* Cs₃Sb₂I₉ (cesium antimony iodide) (space group P3̄m1): r²SCAN+rVV10 volume 45 Å³ per atom [measured: volume = 45.73 Å³/atom (diffraction)]